Ir2InAl (P4/mmm) by HSE06 → bulk modulus 223 GPa
NbMo2 (P4/mmm, no. 123) by PET-OMat-S (machine-learned potential) → volume 16.5 A^3/atom
ZrTi2AlIn2 (I4/mmm, no. 139) by PBEsol → lowest ω_opt(Γ) (< 0 if imaginary) 78.86 1/cm
SrLuO4 (Cm, no. 8) by MACE-MPA-0 (machine-learned potential) (remark: without LO-TO splitting) → ω_max(Γ) 857 1/cm
TiSi5C6 (P3m1, no. 156) by PBEsol → m_h* (harmonic average over directions) 0.779 m₀, Voigt–Reuss–Hill shear modulus 85.57 GPa, Young's modulus E in the Hill approximation 226.1 GPa, c11 442.3 GPa, c12 112.8 GPa
Al5N2PAs2 (R3m, no. 160) by HSE06 → calculated energy band gap 0.00 eV
hcp Al by LDA → lowest ω_opt(Γ) (< 0 if imaginary) 144.3 1/cm
HfNb2Se6 (P-31m, no. 162) by r²SCAN+D3(BJ) → volume 22.8 A^3/atom
BaCa2SeO6 (R-3, no. 148) by HSE06 (remark: without LO-TO splitting) → ω_max(Γ) 715 1/cm
CuNi2Sn (P4/mmm) by vdW-DF2 → volume 14.7 A^3/atom; vs expt.: CuNi2Sn (Fm-3m): volume 13.05 Å³/atom (diffraction)
VCu7 (Fm-3m, no. 225) by PBEsol → lowest ω_opt(Γ) (< 0 if imaginary) 105.0 1/cm
Ca3SSe2 (Immm, no. 71) by PBEsol → m_h* (harmonic average over directions) 0.434 m₀, Voigt–Reuss–Hill shear modulus 36.81 GPa, Young's modulus E in the Hill approximation 90.24 GPa, isotropic Poisson ratio (VRH) 0.226, polycrystalline P-wave velocity 5.431 km s⁻¹